We ran r²SCAN+D4 on KSb [P21/c] and found that its calculated E_g^dir is 0.97 eV. In experiments on it, the band gap is 0.9 eV.
When 2H-MoSe2 [P63/mmc] (on the r2SCAN+rVV10 structure) is calculated with PBE0, the calculated E_g^dir is 2.45 eV. As measured, it has a smallest direct gap of 1.47 eV (single crystal, optical absorption).